| Formula | Symmetry | System | observed | Functional | Remark | Result |
|---|---|---|---|---|---|---|
| CaCoPdGe2 | I-4m2 | neutral Ge-on-Pd antisite, 25-atom cell | - | HSE12 | - | density of states within about 0.4 eV of the Fermi level 0.280 states/eV per atom; spin polarisation near the Fermi level 4.01 %; net spin moment of the cell 9.14 μB; largest spin moment on one atom 1.920 μB |
| (010) Co$_3$RbO$_6$ surface | C2/m | 4.2 Å slab | - | HSE | - | largest spin moment on one atom 2.085 μB |
| InSiTe$_3$ | P$\bar{3}$1m | Zn at the In position, 1 in every 6 substituted | - | HSE06+D3(BJ) | - | calculated gap between filled and empty levels 0.000 eV |
| Pt$_3$TaMg$_2$ | P4/mmm | Cd at the Mg position, 1 in every 8 substituted | - | r²SCAN | - | lattice constant a 2.899 Å; lattice constant c 11.35 Å; mean distance from the doped site to its 12 nearest neighbours 2.845 Å; change in volume per atom 0.983 % |
| Hf3TiPt18In2 | I4mm | - | - | r²SCAN | - | density of states within about 0.4 eV of the Fermi level 0.388 states/eV per atom; energy of mixing from Ti2Pt9In and Hf2Pt9In in the P4/mmm structure 2.682 meV/atom |
| Mg5Bi | R32 | (10-10) surface, 8.0 Å film | - | GGA-PBEsol | - | calculated band gap 0.00 eV |
| (100) tetragonal YOCl surface | P4/nmm | 7.7 Å slab | - | r²SCAN | - | electron affinity 1.81 eV |
| PdCoP | P4/nmm | Rh at the Co position, 1 in every 8 substituted | - | OFR2 | - | density of states within about 0.4 eV of the Fermi level 0.297 states/eV per atom |
| (001) PtHfGe surface | Pnma | 19.1 Å slab | - | r²SCAN | - | surface energy 2.15 J/m2 |
| Hf$_3$Al$_2$Sr$_3$O$_{12}$ | R3 | - | - | DD-RSH-CAM | - | calculated widest gap near the Fermi level 7.389 eV; calculated gap between filled and empty levels 7.389 eV |
| (010) SnPb$_4$Se$_4$Te surface | Cm | 6.5 Å slab | bulk SnPb4Se4Te (alloy, Fm-3m): band gap 0.14 eV (300 K, handbook value) | HSE12s | - | calculated band gap 0.86 eV |
| Au$_{14}$MnMg | P4/mmm | neutral Mg-on-Au antisite (site 3 of 5), 32-site supercell | - | GGA-PBEsol | - | density of states within about 0.4 eV of the Fermi level 0.339 states/eV per atom; spin polarisation near the Fermi level -15.83 %; net spin moment of the cell 8.889 μB; largest spin moment on one atom 4.176 μB |
| Al$_4$Ga$_2$PdLa | P4/mmm | Cu at the Pd position, 1 in every 4 substituted | - | r²SCAN | - | substitution energy 1.79 eV |
| Ag$_2$TeI$_6$ | P$\bar{3}$1m | - | - | GW (G0W0@r2SCAN) | - | calculated smallest direct gap 2.369 eV |
| Si$_3$GeSn$_2$ | P3m1 | - | - | r²SCAN | - | density of states within about 0.4 eV of the Fermi level 0.159 states/eV per atom |
| (100) γ-TeO$_2$ surface | - | 8.6 Å slab | - | r2SCAN+D4 | - | surface energy 0.67 J/m2 |
| (001) CoY$_3$ surface | Pnma | 12.3 Å slab | - | GGA-PBEsol | - | surface energy 1.24 J/m2 |
| (10$\bar{1}$0) Co$_3$Hf$_2$Ge surface | P6$_3$/mmc | 12.9 Å slab | - | r²SCAN | - | density of states within about 0.2 eV of the Fermi level 0.860 states/eV per atom |
| (110) SnHfS$_3$Se surface | Imm2 | 5.2 Å slab | - | HSE12s | - | ionization energy 6.50 eV |
| MoTiSe$_4$ | Cm | - | - | HSE06+D3(BJ) | - | calculated band gap 0.00 eV |
| SrClBr | P4/nmm | neutral Br-on-Cl antisite, 24 atoms per supercell, pure elements as reference | - | vdW-DF2 | doubtful: it includes the strain energy of another functional's geometry | formation energy 0.67 eV |
| CuZrHfSi$_4$ | - | (001) film, film thickness ~7 Å, plane indexed on the ordered lattice, Zn replacing the outermost Cu atoms | - | HSE | - | work function 4.39 eV |
| BeTe | F$\bar{4}$3m | As at the Be position, 1 in every 27 substituted | - | GGA-PBEsol | doubtful | net spin moment of the cell 0.239 μB; largest spin moment on one atom 0.039 μB |
| CaAuAl | Pnma | neutral Ca vacancy, 24-atom cell | - | r2SCAN+SOC | - | density of states within about 0.4 eV of the Fermi level 0.412 states/eV per atom |
| Sn$_5$In | - | (010) film, ~14 Å slab cut parallel to {110} of the tetragonal parent structure, with Pb occupying the outermost Sn sites | - | AM05 | - | calculated band gap 0.00 eV |
| Al$_7$InP$_2$As$_6$ | Pm | Pb at the Al position (site 6 of 7), 1 in every 14 substituted | - | SG4 | doubtful: it includes the strain energy of another functional's geometry | substitution energy 1.93 eV |
| Pt$_2$Ta$_2$HfS$_{10}$ | P$\bar{1}$ | Cl at the S position (next to 1 Hf and 2 Ta), 1 in every 20 substituted | - | MACE-MPA-0 (machine-learned potential) | doubtful: it includes the strain energy of another functional's geometry | substitution energy -0.55 eV |
| Bi$_2$O$_2$Te | I4/mmm | As at the Te position, 1 in every 5 substituted | - | HSE | - | calculated gap between filled and empty levels 0.000 eV |
| SrNi4Ga2 | I4/mcm | (101) surface, 10.5 Å film | - | GGA-PBEsol | - | work function 3.52 eV |
| δ-WN | P$\bar{6}$m2 | - | - | r2SCAN+rVV10 | - | density of states within about 0.4 eV of the Fermi level 0.499 states/eV per atom |
| (100) MnMg$_2$Se$_3$ surface | Imm2 | 6.3 Å slab | - | optPBE-vdW | not the ground state | ionization energy 5.39 eV |
| (11$\bar{2}$0) Ni$_2$Co$_3$Ir surface | P3m1 | 7.7 Å slab | - | HSE | doubtful: the run may have ended in a false, metastable or unconverged electronic or spin state | net magnetic moment 1.36 μB/atom |